First-principles data

crystal, symmetry, system, functional, remark, result, observed
NbO2Br, Pbcm, -, r2SCAN+rVV10, -, net magnetic moment 0.0 μB per atom, -
zircon-type ScPO4, -, -, an optimally tuned hybrid (PBE-based), -, "calculated excess of the least direct gap over the band gap, by the optimally tuned hybrid 0.30 eV; tuned share of exact exchange at short range 32.9 %; spread of the Wannier function that it's tuned on 0.89 Å²", -
monoclinic Mo2MgO7, "P21, No. 4", -, r2SCAN meta-GGA, -, density 3.17 g/cm³; energy above competing phases 41 meV/atom; cohesive energy 5.57 eV/atom, -
orthorhombic In2BaLiI5, "Cmc21, No. 36", -, HSE06 hybrid DFT, -, calculated least direct gap 2.62 eV, -
orthorhombic ZnK2O2, "Ibam, No. 72", N_O defect, "the study of a defect (r2SCAN+rVV10, against HSE06's band edges)", -, "defect's formation energy in mid-gap, under the growth that favours it 2.05 eV", -
SnP2S6, R3, (0001) surface, band alignment in G0W0 (on r2SCAN's bands), -, ionisation energy by G0W0 at the most stable face 7.32 eV; electron affinity by G0W0 5.08 eV, -
monoclinic YSiCl5, "C2/m, No. 12", -, HSE06 hybrid DFT, -, calculated band gap 4.3 eV, -
tetragonal AgIrLaGe2 (101), "P4/nmm, No. 129", -, "learned potential, on a structure that it relaxed and DFT didn't", -, "adsorption energy of C by a learned potential, which relaxed the structure 2.50 eV; adsorption energy of CH3 by a learned potential, which relaxed the structure 0.47 eV; adsorption energy of C less that of CH3 by a learned potential, which relaxed the structure 2.03 eV", -
hexagonal Li3N, "P63/m, No. 176", -, r2SCAN meta-GGA, -, formation energy -0.4 eV per atom, Li3N (P6/mmm): formation enthalpy -164.6 kJ/mol (298 K)
monoclinic AlNaK2O3, "C2/m, No. 12", -, an estimate of Eu²⁺'s light (r2SCAN+U ΔSCF and a learned potential's force constants), -, estimated Stokes shift of Eu²⁺ 1.14 eV; estimated width of Eu²⁺'s emission band at 300 K 441 meV, -
tetragonal ThSi2, "I41/amd, No. 141", -, r2SCAN+rVV10, -, volume 20 Å³ per atom, volume 20.35 Å³/atom (diffraction)
monoclinic CrMoO11P2, "P21/m, No. 11", -, r2SCAN+rVV10, -, net magnetic moment 0.0 μB per atom, -
1e15 cm⁻³ doped Ga2AsP of thickness 1.1 µm, -, -, diode avalanche simulation with ionisation coefficients from HSE06-matched PBE bands and PBE phonons, -, breakdown voltage 47.3 V, -
tetragonal Nb2Ti3Ge3, "I4/m, No. 87", -, r2SCAN meta-GGA, -, density 7.05 g/cm³; energy above competing phases 18 meV/atom; cohesive energy 5.47 eV/atom; states at Fermi level 0.67 per eV per atom, -
"sodium-doped SnS with a dopant concentration of 10^19.65 cm⁻³, annealed at 250 °C after growth at 550 °C, an anion share of 1 and a hydrogen partial pressure of 10^−2 bar", -, -, VASP (PBEsol with hybrid band edges), "hydrogen from H2 or its compound with the anion, whichever gives it the lower chemical potential", log10 of the holes per cm³ 19.72; log10 of the compensating charge per cm³ 13.95; supersaturation -0.257 eV, -
cubic IrLa2Li (100), "Fm-3m, No. 225", -, DFT (PBE), -, surface energy 0.5 J/m², -